Calculated properties

1. Zn4Si3GeO12 (P-1, triclinic), at 10 GPa: WC computed electronic band gap 3.84 eV
2. Zr6PtAl2 (P-62m): MACE-MPA-0 (machine-learned potential) (remark: without LO-TO splitting) highest optical phonon frequency at Γ 234 cm^-1
3. C20H16Br4InS8Se8 (P-1, triclinic), at 2 GPa: r2SCAN+D4 volume 14.4 Å³/atom
4. TaNb2WC4 (R-3m, rhombohedral), R-3m-ordered, unlike-pair fraction 20%: r2SCAN+D3(BJ) computed electronic band gap 0.00 eV
5. NaAlSe2 (I-42d), +0.8% uniaxial strain along [110]: DFT (PBEsol) conduction-band effective mass 0.21 m₀
6. MnSbS2Br (C2/m, monoclinic), -3% biaxial strain parallel to (001): DFT (PBEsol) volume 21.2 Å³/atom [experiment: unstrained MnSbS2Br (C2/m): volume = 23.38 Å³/atom (diffraction)]
7. ordered Mg0.25Hg0.75S (P-43m, cubic): DFT (LDA) elastic tensor component C44 18.47 GPa, ν_H 0.416, polycrystalline longitudinal sound velocity 3.574 km s⁻¹, shear sound speed (polycrystalline) 1.356 km s⁻¹, Debye characteristic temperature from elastic data 158.5 K
8. PdPtCu2O4 (P2/m, monoclinic), -3% strain applied along the [001] axis: DFT (r2SCAN) computed electronic band gap 0.00 eV